With DFT-HSE06, we obtain for Ga5N2PAs2 (space group R3m, rhombohedral) a volume of 17 A^3/atom.

Calculations on NaAlPH (space group P63mc, hexagonal) (7.5 GPa) with DFT-PBEsol yield a volume of 15 A^3/atom.

Calculations on CdSe (cadmium selenide) (space group R3m, rhombohedral) with DFT-r2SCAN yield a volume of 29 A^3/atom. Experiment gives CdSe (P63mc) a volume of 28.05 Å³/atom (diffraction).

Calculations on Fr2NaGaCl5F (space group I4mm, tetragonal) with DFT-r2SCAN yield a volume of 27 A^3/atom.

Calculations on Sc2IrCu (space group Fm-3m, cubic) with DFT (LDA) yield a volume of 16 A^3/atom.

With DFT-PBEsol, we obtain for Al3P2Sb (space group P3m1, trigonal) ([11-20] axis strained uniaxially by -1.6%) a volume of 23 A^3/atom.

Calculations on CoSi (space group Immm) with HISS yield a volume of 11 A^3/atom.

Calculations on Ba3MoO6 (space group C2/m, monoclinic) (+1% biaxial strain parallel to (010)) with r2SCAN+D3(BJ) yield a volume of 17 A^3/atom.

With r2SCAN+rVV10, we obtain for NaIn2I3 (space group Immm, orthorhombic) a volume of 38 A^3/atom.

With MACE-MPA-0+D3(BJ) (machine-learned potential), we obtain for AlNbO4 (space group Cmmm) (-3% uniaxial strain along [100]) a volume of 10 A^3/atom.

With DFT-r2SCAN, we obtain for Ba2OsBiO6 (space group R-3, rhombohedral) ([1-100] axis strained uniaxially by +1.5%) (remark: not the ground state) a volume of 15 A^3/atom.

Calculations on BSi2As (space group I-42d, tetragonal) (+0.75% biaxial strain parallel to (001)) with DFT-PBEsol yield a volume of 16 A^3/atom.

Calculations on L12 PdCu3 (space group Pm-3m, cubic) with r2SCAN+rVV10 yield a volume of 12 A^3/atom. Measurements on it find a volume of 12.56 Å³/atom (diffraction).

With r2SCAN+SOC, we obtain for RbNaHgF6 (space group P312, trigonal) a volume of 19 A^3/atom.

Calculations on Bi2OS2 (space group P4/nmm, tetragonal) with optB88-vdW yield a volume of 22 A^3/atom.

Calculations on K3Au3H4F2 (space group Cm, monoclinic) with DFT-PBEsol yield a volume of 21 A^3/atom.

With MS1, we obtain for LaW2SiGeC (space group P4mm, tetragonal) a volume of 16 A^3/atom.

With DFT-r2SCAN, we obtain for SnSi3 (space group Imm2) (-0.8% uniaxial strain along [001]) a volume of 23 A^3/atom.

Calculations on NiAs-type aluminum arsenide (space group P63/mmc, hexagonal) (-1.2% biaxial strain parallel to (0001)) with DFT (LDA) yield a volume of 17 A^3/atom. Experiment gives unstrained AlAs (F-43m) a volume of 22.67 Å³/atom (diffraction).

Calculations on RuGa2 (space group Fddd, orthorhombic) (+1% biaxial strain parallel to (100)) with DFT-r2SCAN yield a volume of 14 A^3/atom.

Calculations on Cs2PtC2 (space group P-3m1, trigonal) with rMS-RPBEl yield a volume of 31 A^3/atom. When Cs2PtC2 (P-3m1) is measured, the volume is 28.71 Å³/atom (diffraction).

With PET-OMat-S (machine-learned potential), we obtain for In3AlNAs3 (space group Pmm2, orthorhombic) (2 GPa) a volume of 23 A^3/atom.

Calculations on GeS2 (germanium disulfide) (space group Fdd2, orthorhombic) with DFT-PBEsol yield a volume of 27 A^3/atom. In experiments on it, the volume is 24.82 Å³/atom (diffraction).

With MACE-MPA-0 (machine-learned potential), we obtain for Co2B (dicobalt boride) (space group I4/mcm, tetragonal) a volume of 9 A^3/atom. Experiment gives it a volume of 8.85 Å³/atom (diffraction).